[PET-MAD-S 1.6+D3(BJ) (machine-learned potential)] SrCa5S6 (C2/m): volume = 23.5 Å³/atom
[MACE-MPA-0 (machine-learned potential)] W2CrPdN (P4/mmm): volume = 13.1 Å³/atom
[DFT (r2SCAN)] CsAlTe2 (C2/c): volume = 42.2 Å³/atom
[hybrid DFT (HSE06)] Nb4Co4Ga2SbAs (I-4): volume = 15.5 Å³/atom
[SevenNet-0+D3(BJ) (machine-learned potential)] HfZrMo4O16 (Pm): volume = 18.4 Å³/atom
[r²SCAN+D3(BJ)] Ba6MgPbO2 (Fm-3m): volume = 33.3 Å³/atom
[DFT (r2SCAN)] NaBH3 (P-1): volume = 9.4 Å³/atom
[PET-OMat-S (machine-learned potential)] ScAuAg (P4/nmm): volume = 18.9 Å³/atom
[DFT (PBEsol)] W4Ta3Mo9 (Pm-3m): volume = 15.7 Å³/atom
[hybrid DFT (HSE06)] WNiGe (Pnma): volume = 13.4 Å³/atom
[DFT (r2SCAN)] Ag4Cu3Al (R3m): volume = 15.0 Å³/atom
[PET-OMat-S (machine-learned potential)] AgCu4Al2 (I4/mmm): volume = 13.4 Å³/atom
[rVV10] Sc2PTe2 (R-3m): volume = 25.8 Å³/atom
[hybrid DFT (HSE06)] Mg4La4Bi3SbO2 (Amm2): volume = 24.0 Å³/atom
[DFT (r2SCAN)] K2NaBP2 (C2/m): volume = 27.0 Å³/atom; vs experimental value: volume = 27.16 Å³/atom (diffraction)
[DFT (r2SCAN)] LaIrZn (P-62m): volume = 20.8 Å³/atom